Computed values

At the AM05 level, V$_\text{Ga}$[0] (site 1 of 6) in As2 Ga6 P3 Sb1 (Pmm2) (relative to the pure elements, supercell of 24 atoms) (remark: doubtful) shows a defect formation energy of 3.36 eV.

According to DFT (LDA), O1 Zn2 Zr3 (P4$_1$32) has a D(E) averaged from about 0.4 eV below to about 0.4 eV above E$_F$ of 0.751 states/eV per atom.

At the vdW-DF2 level, a (110) thin film of Ca1 Co1 H6 Li1 (roughly 9 Å in thickness, outermost H sites occupied by Cl) (remark: doubtful) shows a spin polarisation in the vicinity of the Fermi level of 36.01 % and a maximum site-projected spin moment of 0.521 μB.

According to DFT-HSE06, the (11$\bar{2}$0) surface plane of CaRuO$_3$ (calcium ruthenium trioxide) (R$\bar{3}$c) (slab thickness = 11.0 Å) (remark: doubtful) has an ionization energy of 5.17 eV.

According to SOGGA, V$_\text{Te}$[0] in As3 Te1 Y4 (Pmmm) (relative to the pure elements, supercell of 32 atoms) (remark: doubtful: it includes the strain energy of another functional's geometry) has a defect formation energy of 3.58 eV.

According to DFT-HSE06, Ag$_\text{Cd}$ in As4 Cd1 Si2 Zn1 (I$\bar{4}$) (1 out of 5) has a calculated max. energy gap near E$_F$ of 1.475 eV and a calculated HOMO-LUMO gap of 0.000 eV.

At the HSEsol level, the (110) surface plane of As2 Ba1 Ca1 Zn1 (Cmc2$_1$) (slab thickness = 16.7 Å) shows an EA of 1.75 eV.

According to r²SCAN+rVV10, V$_\text{O}$[0] (site 1 of 3) in F1 Fe1 O3 Te1 (P2$_1$/c) (simulation box of 48 atoms) (remark: not the ground state) has a net μ$_{spin}$ per cell of 38 μB and a maximum site-projected spin moment of 4.062 μB.

According to HSE12s, Ir2 La3 Pt1 Sn3 (P$\bar{6}$2m) has a calculated energy band gap of 0.00 eV.

According to rVV10, a two-dimensional (2D) nanosheet of Be1 Cl6 Sb1 Tl1 (P3) (1L nanosheet) has a calculated lowest direct bandgap of 2.931 eV.

At the DFT-PBEsol level, the (100) surface of K3InBr4 (I4/mmm) (6.5 Å film) shows a calculated energy band gap of 2.99 eV.

According to DFT-r2SCAN, Bi1 Hf1 Zr1 (I4mm) has a formation energy per atom of -0.27 eV per atom.

According to PBEsol+D3, a neutral Al vacancy in InGaAlP3 (Cc) (36-atom cell, from the pure elements) (remark: doubtful: it includes the strain energy of another functional's geometry) has a defect formation energy of 4.81 eV.

At the optB88-vdW level, Cl substituting for Se (site 2 of 5) in TaSn4Se10 (P-3m1) (1 in 30) shows a D(E) averaged from about 0.4 eV below to about 0.4 eV above E$_F$ of 0.275 states/eV per atom.

According to DFT-HSE06, V$_\text{Zn}$[0] (site 6 of 7) in S5 Se1 Te1 Zn7 (R3m) (relative to the pure elements, supercell of 42 atoms) (remark: doubtful: it includes the strain energy of another functional's geometry) has a defect formation energy of 4.52 eV.

According to DFT-r2SCAN, Fe substituting for Ti in SrTiSi2O7 (Cmcm) (1 in 4) (remark: doubtful) has a calculated max. energy gap near E$_F$ of 0.954 eV.

At the DFT-PBEsol level, As2 Ba1 Ca1 Sn1 (Cmc2$_1$) shows a V/N of 29.3 Å³ per atom.

At the DFT-r2SCAN level, Hg2 S1 Te4 Zn3 (Cm) shows an a of 7.550 Å, a b-axis lattice constant of 4.370 Å, a lattice constant c of 17.95 Å, a density ρ of 6.455 g/cc, a nearest-neighbor distance averaged over all atoms of 2.593 Å and a mean interatomic distance between sulfur and its 4 nearest neighbouring atoms of 2.559 Å.

At the PET-OMat-S (machine-learned potential) level, the (100) surface plane of Co1 Ni1 Ta1 (I4mm) (slab thickness = 4.7 Å) shows a surface energy γ of 2.74 J/m².

At the DFT-r2SCAN level, Co2CuAgAl4 (C222) shows a calculated energy band gap of 0.00 eV.

At the rVV10 level, a two-dimensional (2D) nanosheet of C2 F1 K1 O6 Pb2 (P6$_3$/mmc) (2-layer-thick film) shows an average electron effective mass of 0.96 m₀.

According to DFT-PBEsol, Ta3TiCu3 (P-6m2) has a bulk elastic modulus of 188 GPa.

According to DFT (LDA), a neutral Ge vacancy (site 3 of 3) in SnGe3Te4 (Pm) (32-atom cell, from the pure elements) (remark: doubtful: it includes the strain energy of another functional's geometry) has a defect formation energy of 0.64 eV.

According to DFT-r2SCAN, the (010) surface plane of Br1 H1 K2 O1 (P2$_1$/m) (slab thickness = 4.2 Å) has an ionization energy of 5.22 eV.

According to DFT-HSE06, the (010) surface of Ca6Zn5Ga (Cmmm) (7.6 Å film) (remark: doubtful) has a D(E) averaged from about 0.2 eV below to about 0.2 eV above E$_F$ of 0.643 states/eV per atom.

According to HSE03, the (100) surface plane of Co1 Pt2 W1 (I4/mmm) (slab thickness = 5.7 Å) has a maximum site-projected spin moment of 2.087 μB.

According to DFT-HSE06, the (010) surface plane of Sc$_2$Se$_3$ (scandium(III) selenide) (Fddd) (slab thickness = 10.7 Å) has a calculated energy band gap of 1.76 eV. When bulk Sc2Se3 (Fddd) is measured, the band gap is 2.13 eV.

At the DFT-HSE06 level, hexagonal beryllium nitride shows a calculated energy band gap of 4.66 eV. Experimentally, Be3N2 (Ia-3) has a band gap of 3.8 eV (film, ellipsometry).

At the DFT-r2SCAN level, Ag$_\text{Ir}$ (6-fold site) in Ir7 La3 Pd2 (C2/m) (1 out of 21) shows a D(E) averaged from about 0.4 eV below to about 0.4 eV above E$_F$ of 0.689 states/eV per atom.

According to DFT-HSE06, Mn$_\text{V}$ in Al1 O4 V1 Zn1 (Imma) (1 out of 4) has a net μ$_{spin}$ per cell of 10 μB and a maximum site-projected spin moment of 3.528 μB.

At the DFT-PBEsol level, Mg$_\text{Bi}$ in Bi2 Pd1 (Fm$\bar{3}$m) (1 out of 16) (remark: doubtful) shows a substitution energy of -0.29 eV.

At the WC level, a neutral Lu vacancy in LuSi2NbO8 (I-4) (60-atom cell) shows a net μ$_{spin}$ per cell of 3 μB and a maximum site-projected spin moment of 0.341 μB.